Calculated properties

Measurements on SrHg (Pm-3m) find a volume of 30.93 Å³/atom (diffraction). Within PBE+D3, cubic SrHg (Pm-3m, no. 221) is found to have an atomic volume of 30.9 Å^3/atom.

Within B3LYP, zinc-blende SiGe (F-43m, no. 216) is found to have a calculated smallest valence-to-conduction band gap at the same k-point of 3.099 eV.

As measured, Fe3Si (Fm-3m) at ambient pressure has a saturation moment per atom of 1.2 μB (saturation magnetization). cubic Fe3Si (Fm-3m, no. 225) (under 10 GPa) was studied in WC, where its magnetization M equals 1.12 Bohr magnetons per atom.

Within MACE-MPA-0 (machine-learned potential), C11b TaNi2 (under biaxial strain of +0.75% in the (100) plane) is found to have a min. optical phonon freq. at Γ (imag. as negative) of 139.5 cm-1.

In the lab, Ag2Se (P212121) shows a formation enthalpy of -37.67 kJ/mol. tetragonal Ag2Se (I4/mmm, no. 139) was studied in DFT-PBEsol, where its formation energy equals 0.01 eV/atom.

Within PET-OMAD-S (machine-learned potential), monoclinic Ge2SiN4 (Pm, no. 6) (uniaxial strain ε = -1% along [010]) is found to have an atomic volume of 11.6 Å^3/atom.

Within MACE-MPA-0 (machine-learned potential), tetragonal ZnGeSi2N4 (I-4, no. 82) (uniaxial strain ε = -2% along [001]) is found to have an atomic volume of 11.5 Å^3/atom.

Zr2SSe2Te (P3m1) was studied in DFT-r2SCAN (remark: doubtful: it includes the strain energy of another functional's geometry), where its formation energy equals -1.34 eV/atom.

RbKSn2O3 (R-3m) (+0.5% biaxial strain in the (0001) plane) was studied in HSE06@PBE, where its calculated smallest valence-to-conduction band gap at the same k-point equals 1.649 eV.

orthorhombic HfZr2Nb2N5 (Immm, no. 71) was studied in DFT-PBEsol, where its calculated band gap equals 0.00 eV.

Within DFT-PBEsol, rhombohedral ScAlN2 (R-3m, no. 166) (R-3m chemical order, 25% hetero-pairs) is found to have an atomic volume of 9.7 Å^3/atom.

Within PET-OMAD-S (machine-learned potential), CSi3 (P3m1) (+0.5% uniaxial strain along [0001]) is found to have a min. optical phonon freq. at Γ (imag. as negative) of 171.7 cm-1.

Within PET-MAD-S 1.6 (machine-learned potential), ScNbMo2 (P2/m) is found to have an arithmetic mean of the Voigt and Reuss shear moduli of 63.46 GPa, a Hill-averaged Young's modulus of 167.4 GPa, a ν_VRH of 0.319, an isotropic aggregate VP of 5.497 km s⁻¹, a transverse sound velocity vt of the polycrystalline aggregate of 2.836 km s⁻¹ and an elastic Debye temperature θD of 365.2 K.

Within DFT (LDA), B20 NiSi is found to have an average DOS within approximately ±0.2 eV of the Fermi level of 0.331 states/eV per atom.

A two-dimensional (2D) nanosheet of Sb2SeTe2 (strained +0.5% along both in-plane axes) was studied in revPBE (remark: doubtful), where its conduction band minimum below the vacuum level equals 4.23 eV.

Within PET-OMat-S (machine-learned potential), trigonal In3Ga3Al2N8 (P3m1, no. 156) is found to have an atomic volume of 13.0 Å^3/atom.